{"compound": "GaAl2CrO6", "space_group": "Cmc21", "method": "r²SCAN+U", "density [g/cm³]": 4.70, "energy above competing phases [meV/atom]": 55}
{"compound": "LaAuZn", "space_group": "P63/mmc", "method": "GGA-PBE", "volume [Å³/atom]": 23.6}
{"compound": "orthorhombic KLuF4", "space_group": "Cmcm, no. 63", "method": "r²SCAN", "bulk modulus [GPa]": 38}
{"compound": "trigonal Pd3P2S8", "space_group": "P-3m1, no. 164", "method": "DD-r²SCANH with spin-orbit coupling", "calculated band gap [eV]": 2.73, "measured": "band gap = 2.12 eV"}
{"compound": "rhombohedral Th3GeO4", "space_group": "R-3m, no. 166", "method": "r²SCAN", "net moment [μB/atom]": 0.00}
{"compound": "monoclinic MoBrF2", "space_group": "C2/m, no. 12", "method": "r²SCAN+rVV10", "density [g/cm³]": 4.74, "energy above competing phases [meV/atom]": 65, "cohesive energy [eV/atom]": 4.24}
{"compound": "Hf6CoIn", "space_group": "P4/mmm", "method": "r²SCAN", "density [g/cm³]": 12.57, "energy above competing phases [meV/atom]": 42, "cohesive energy [eV/atom]": 5.82, "states at Fermi level [per eV per atom]": 0.83}
{"compound": "orthorhombic RbCoO2", "space_group": "Ama2, no. 40", "method": "r²SCAN+U", "volume [Å³/atom]": 18.3}